{"formula": "monostrontium ruthenate", "sg": "Imma, no. 74", "experiment": "SrRuO3 (Pnma): volume = 12.08 Å³/atom (diffraction)", "xc": "MACE-MPA-0 (machine-learned potential)", "atomic volume [Å3/atom]": 12.6}
{"formula": "Al1 Cu1 Ta1", "sg": "Imma, no. 74", "xc": "HISS", "atomic volume [Å3/atom]": 14.4}
{"formula": "C₄H₈I₄Sn", "sg": "P4̄2₁c, no. 114", "case": "external pressure of 3 GPa", "experiment": "C4H8I4Sn (P-421c) at ambient pressure: volume = 19.25 Å³/atom (298 K, diffraction)", "xc": "DFT-LDA", "atomic volume [Å3/atom]": 14.9}
{"formula": "Cd2 Mg4 S3 Se3", "sg": "P1, no. 1", "xc": "DFT (PBEsol)", "atomic volume [Å3/atom]": 24.9}
{"formula": "Cr1 Ni2 Rh1", "sg": "F222, no. 22", "case": "+2.4% equibiaxial strain in (001)", "xc": "r2SCAN meta-GGA", "remark": "doubtful", "atomic volume [Å3/atom]": 12.2}
{"formula": "MgZn3S2Se2", "sg": "Cmm2", "xc": "r2SCAN meta-GGA", "atomic volume [Å3/atom]": 21.8}
{"formula": "As1 B1 Ga1 P1", "sg": "R3m, no. 160", "case": "+2.4% equibiaxial strain in (0001)", "xc": "DFT-LDA", "atomic volume [Å3/atom]": 17.3}
{"formula": "V4IrNi3", "sg": "R-3m", "case": "at 4.5 GPa", "xc": "DFT (PBEsol)", "atomic volume [Å3/atom]": 12.0}
{"formula": "Co2Pt3Ni2", "sg": "I4mm", "case": "-1.2% uniaxial strain along [110]", "xc": "SevenNet-0 (machine-learned potential)", "atomic volume [Å3/atom]": 13.0}
{"formula": "Bi2 Se1", "sg": "P3̄m1, no. 164", "xc": "rev-vdW-DF2", "atomic volume [Å3/atom]": 31.8}
{"formula": "Co2 Rh3 V3", "sg": "Immm, no. 71", "case": "external pressure of 8 GPa", "xc": "PET-OMat-S (machine-learned potential)", "atomic volume [Å3/atom]": 12.4}
{"formula": "As1 Au2 Cu1", "sg": "P4/mmm, no. 123", "xc": "DFT (PBEsol)", "atomic volume [Å3/atom]": 16.1}
{"formula": "LaAuCuGa2", "sg": "P4/nmm", "xc": "DFT (PBEsol)", "atomic volume [Å3/atom]": 18.9}
{"formula": "As1 S3 Tl3", "sg": "R3m, no. 160", "case": "+1.6% equibiaxial strain in (0001)", "experiment": "unstrained As1 S3 Tl3 (R3m): volume = 26.41 Å³/atom (diffraction)", "xc": "DFT (PBEsol)", "atomic volume [Å3/atom]": 26.0}
{"formula": "Hf1 Zn1 Zr4", "sg": "P4/mmm, no. 123", "case": "+0.75% equibiaxial strain in (100)", "xc": "PET-OMat-S (machine-learned potential)", "atomic volume [Å3/atom]": 21.8}
{"formula": "LiSe2", "sg": "Pa-3", "xc": "PET-MAD-S 1.6 (machine-learned potential)", "atomic volume [Å3/atom]": 21.8}
{"formula": "Cd2 Cu4 Hf1 S8 Sn1", "sg": "Amm2, no. 38", "xc": "PET-MAD-S 1.6+D3(BJ) (machine-learned potential)", "atomic volume [Å3/atom]": 20.7}
{"formula": "Co1 Pt4", "sg": "I4/mmm, no. 139", "case": "+1.6% equibiaxial strain in (001)", "xc": "DFT (PBEsol)", "atomic volume [Å3/atom]": 14.4}
{"formula": "Co3 Pd1", "sg": "P6₃/mmc, no. 194", "case": "↑↑ spin arrangement", "xc": "DFT (PBEsol)", "atomic volume [Å3/atom]": 11.6}
{"formula": "CsNa2P", "sg": "Fm-3m", "xc": "HSEsol", "atomic volume [Å3/atom]": 26.3}
{"formula": "RbIrAsO6", "sg": "P312", "xc": "MACE-MPA-0 (machine-learned potential)", "atomic volume [Å3/atom]": 16.2}
{"formula": "C5 Si3 Ta1 Ti1", "sg": "P3m1, no. 156", "xc": "r2SCAN meta-GGA", "atomic volume [Å3/atom]": 11.7}
{"formula": "AgLi2IrH6", "sg": "P-3m1", "case": "+0.5% biaxial strain in the (0001) plane", "xc": "AM05", "atomic volume [Å3/atom]": 10.6}
{"formula": "Hg1 S3 Se2 Zn4", "sg": "Imm2, no. 44", "case": "+2.4% equibiaxial strain in (100)", "xc": "HSE06 hybrid DFT", "atomic volume [Å3/atom]": 23.0}